When Na3BeZn2P3 (Cmcm) is calculated with HSE06, the calculated least direct gap is 2.31 eV.
We ran HSE06 on Ba2TcO5 (Pnma) and found that its calculated least direct gap is 1.54 eV.
When rhombohedral Lu3BiB4O12 (#146) is calculated with HSE06, the calculated least direct gap is 5.50 eV and the calculated band gap with spin-orbit coupling is 4.57 eV.
We ran HSE06+D3 on trigonal W2LuSiS7 (#149) and found that its calculated least direct gap is 1.48 eV, its calculated band gap with spin-orbit coupling is 1.21 eV, its density is 6.07 g/cm³ and its energy above competing phases is 58 meV/atom.
When cubic MgLaBaAsO6 (#216) is calculated with HSE06, the calculated least direct gap is 4.67 eV and the calculated band gap with spin-orbit coupling is 4.66 eV.
We ran HSE06 on MgHfN2 (R-3m) and found that its calculated least direct gap is 3.46 eV.
We ran HSE06 on rhombohedral GaFe3Ta2As (#160) and found that its calculated least direct gap is 1.67 eV.
We ran PBE0 on monoclinic AlGaO3 (#13) and found that its calculated least direct gap is 6.94 eV, its density is 5.31 g/cm³ and its energy above competing phases is 27 meV/atom. When AlGaO3 (alloy, R-3c) is measured, the band gap is 6.45 eV (film, XPS energy-loss onset).